Ti2NbVO8 [Pmmm, no. 47]; PET-OMat-S (machine-learned potential) (remark: without LO-TO splitting); top zone-centre optical mode 740 cm-1
MgZnIn4O8 [F-43m, no. 216]; HSE06@PBE; calculated E_g^dir 3.195 eV
w-BAs; GW (G0W0@LDA); calculated E_g^dir 2.678 eV [experiment: BAs (F-43m): smallest direct gap = 4.12 eV (298 K, ellipsometry)]
BeSc2P2S [P-6m2, no. 187], external pressure of 3 GPa; PBE0; calculated E_g^dir 2.549 eV
Mn3RhN [Pm-3m, no. 221], external pressure of 6 GPa; PBE+rVV10L; atomic volume 10.3 Å^3/atom
2H-GaP, ε_biax = +3% in the (11-20) plane; HSE06@PBE; calculated band gap 1.81 eV [experiment: GaP (P63mc): band gap = 2.19 eV (nanostructure, film, 10 K, photoluminescence excitation)]
Al5C3N [P63/mmc], -2% uniaxial strain along [0001]; MS2; conduction-band effective mass 0.34 mₑ
Pb2SnHfO6 [R3m], -3% uniaxial strain along [11-20]; PET-MAD-S 1.6 (machine-learned potential); atomic volume 13.9 Å^3/atom
Ta4AlC3 MAX phase, ε_biax = -2.4% in the (0001) plane; r2SCAN+SOC; N(E) within ~0.4 eV of E_F 0.302 states/eV per atom
VW2NbS8 [P3m1, no. 156], ε_biax = +1.5% in the (0001) plane; vdW-DF2; maximum atom-resolved spin moment 0.868 Bohr magnetons
β-Si3N4 [P6_3/m, no. 176], ε_biax = +0.5% in the (0001) plane; HSE06@PBE; calculated E_g^dir 5.994 eV [experiment: unstrained Si3N4 (γ, spinel, Fd-3m): band gap = 5.05 eV]
Ba2LaNbS6 [C2/m, no. 12], ε_biax = -0.8% in the (001) plane; PBE; atomic volume 27.3 Å^3/atom